At the DFT-HSE06 level, rhombohedral CuNbCl6 (copper niobium chloride) [R-3, rhombohedral] shows a calculated energy band gap of 1.7 eV. According to DFT-HSE06, PbCO3 [R-3c] has a calculated energy band gap of 4.5 eV. Experiment gives PbCO3 (Pnma) a band gap of 4.4 eV. According to DFT-r2SCAN, orthorhombic SrSnS3 (strontium tin sulfide) [Pnma, orthorhombic] has a calculated energy band gap of 1.1 eV. According to r²SCAN+rVV10, tetragonal LaRuGe (lanthanum ruthenium germanide) [P4/nmm, tetragonal] has a calculated energy band gap of 0.0 eV. At the DFT-PBEsol level, rhombohedral UScC2 (uranium scandium carbide) [R-3m, rhombohedral] shows a calculated energy band gap of 0.0 eV. According to DFT-PBE, Ra3Pd2PtCd3 [P-62m] has a calculated energy band gap of 0.0 eV. At the DFT-HSE06 level, triclinic PbPdF8 (lead palladium fluoride) [P-1, triclinic] shows a calculated energy band gap of 3.8 eV. At the DFT-HSE06 level, trigonal YbCd2P2 (ytterbium cadmium phosphide) [P-3m1, trigonal] shows a calculated energy band gap of 1.1 eV. At the DD-r²SCANH with spin-orbit coupling level, cubic Ag3NbTe4 (silver niobium telluride) [P-43m, cubic] shows a calculated energy band gap of 1.8 eV. According to DFT-r2SCAN, LiNbO3-type lithium tantalate has a calculated energy band gap of 4.4 eV. When LiTaO3 (R3c) is measured, the band gap is 4.7 eV. At the DFT-HSE06 level, KPtAs [P213] shows a calculated energy band gap of 0.0 eV. At the DFT-HSE06 level, hexagonal Ra10V6O25 (radium vanadium oxide) [P-6, hexagonal] shows a calculated energy band gap of 3.3 eV. At the DFT-HSE06 level, AgAuH2S2 [P2/c] shows a calculated energy band gap of 3.2 eV. According to DFT-HSE06, monoclinic Sr2ThMn2As4 (strontium thorium manganese arsenide) [C2/m, monoclinic] has a calculated energy band gap of 0.7 eV. According to r²SCAN+rVV10, monoclinic P2SeS2 [C2, monoclinic] has a calculated energy band gap of 1.8 eV. At the DFT-HSE06 level, SiSe2 [R3] shows a calculated energy band gap of 3.4 eV. When SiSe2 (phase not stated) is measured, the band gap is 2.4 eV. According to DFT-PBEsol, monoclinic mercury(II) metavanadate [C2/m, monoclinic] has a calculated energy band gap of 2.5 eV. According to r²SCAN+rVV10, PbClF [P31m] has a calculated energy band gap of 3.7 eV. As measured, PbClF (P4/nmm) has an optical gap of 4.59 eV (single crystal, transmission edge). According to r²SCAN+rVV10, monoclinic TiO5Se [Cc, monoclinic] has a calculated energy band gap of 3.2 eV. At the r²SCAN+D4 level, tetragonal thorium nitride bromide [P4/nmm, tetragonal] shows a calculated energy band gap of 2.9 eV. According to DFT-HSE06, Li5TiP3 [C2/m] has a calculated energy band gap of 1.2 eV. According to DFT-r2SCAN, hexagonal Ti2PN [P63/mmc, hexagonal] has a calculated energy band gap of 0.0 eV. According to DFT-HSE06, orthorhombic NaBP2O7 [Aem2, orthorhombic] has a calculated energy band gap of 7.7 eV. According to GW (G₀W₀@r²SCAN), tetragonal cadmium mercury tetrathiocyanate [I-4, tetragonal] (start: r²SCAN) has a calculated energy band gap of 4.5 eV. Experimentally, it has a band gap of 3.27 eV.